BaSeI (Immm, orthorhombic) by hybrid DFT (HSE06) → calculated band gap 3.2 eV
2H-GaP, biaxially strained by -2.25% in the (11-20) plane by GLLB-SC → calculated band gap 1.7 eV [experiment: GaP (P63mc): band gap 2.19 eV (nanostructure, film, 10 K, photoluminescence excitation)]
CsRbSiH6 (F-43m, cubic) by rSCAN → calculated band gap 2.5 eV
HfCu6Ga (P4/mmm, tetragonal) by hybrid DFT (HSE06) → calculated band gap 0.0 eV